First-principles data

Crystal  Space group  Case  Method  Remark  Result  experiment
FeNiB2  Pmc21, No. 26  -  PBE  -  lattice constant a 3.052 Å; lattice constant b 3.936 Å; lattice constant c 5.261 Å; density 7.155 g/cm³; mean distance to the nearest neighbour 1.959 Å; shortest distance between two atoms 1.833 Å  -
α-lithium metaborate  -  -  PET-OMat-S (machine-learned potential)  -  volume 9.8 Å³ per atom  volume 9.26 Å³/atom (diffraction)
Sc2InN3  P-3m1, No. 164  under +3% of biaxial strain in the (0001) plane ({111} on the underlying cubic axes)  HSE06  -  calculated widest gap near the Fermi level 2.191 eV; calculated gap between filled and empty levels 2.191 eV  -
α-platinum dioxide  P-3m1, No. 164  -  r2SCAN  -  hole mass (harmonic mean over directions) 2.348 m_e  -
Na8Tl2Cl3F5Br2  Pm, No. 6  -  PET-MAD-S 1.6 (machine-learned potential)  -  formation energy -2.21 eV per atom  -
InGaS3  R3c, No. 161  -  PBEsol  -  formation energy -0.56 eV per atom  -
Ag2PdSn  P21/m  -  PBEsol  -  lattice constant a 4.874 Å; lattice constant b 4.687 Å; lattice constant c 6.025 Å; density 10.64 g/cm³; mean distance to the nearest neighbour 2.791 Å; β of the conventional cell 90.58 °  -
BaSnF4  P4/nmm  sheet, 2 layers  PBE+D3  -  electron effective mass 0.47 electron masses  -
CoSb3  Im-3  neutral Sb vacancy, 32-atom cell, Co-rich  PBE  -  formation energy 2.52 eV  -
Ba2Sr2HfZr3O12  P4mm  -  LDA  doubtful: it includes the strain energy of another functional's geometry  energy of mixing from BaSrHf2O6 and BaSrZr2O6 in the P4/mmm structure 0.112 meV/atom  -
InGa2As3  I-4m2  (100) surface, 8.3 Å film  PBE  -  mean distance to the nearest neighbour 2.517 Å; distance between the film's outermost nuclei 6.888 Å; shortest distance between two atoms 2.466 Å  -
SnGeS4  P2/m  -  PET-OMat-S (machine-learned potential)  doubtful: it includes the strain energy of another functional's geometry  formation energy -0.25 eV per atom  -